## PrAlGe (space group I41md)
DFT-LDA results
V/N: 21.0 Å³/atom
observed: volume = 22.07 Å³/atom (diffraction)

## CoGe (space group P63/mmc)
DFT-LDA results
N(E) within ~0.2 eV of E$_F$: 0.529 states/eV per atom
average Fermi velocity: 5.213 10⁵ m/s
relative energy E$_{rel}$ (reference: C2/m structure): 59.49 meV/atom